## C₆H₈N₂O₂ (space group P2₁/c), under 3 GPa pressure
PET-OMat-S+D3(BJ) (machine-learned potential) results
mean atomic volume: 7.5 Å3/atom
experimental value: C6H8N2O2 (P21/c) at ambient pressure: volume 9.31 Å³/atom (293 K, diffraction)

## zirconium germanate (ZrGeO₄) (space group P4/nbm)
DFT-HSE06 results
mean atomic volume: 10.2 Å3/atom
experimental value: ZrGeO4 (I41/a): volume 10.41 Å³/atom (diffraction)

## PtGeS (space group Pca2₁)
HLE17 results
hole eff. mass (directional harmonic avg.): 0.404 m0

## In3Ga5Se5S3 (space group P3m1), at 2 GPa
DFT (LDA) results
calculated direct band gap: 0.608 eV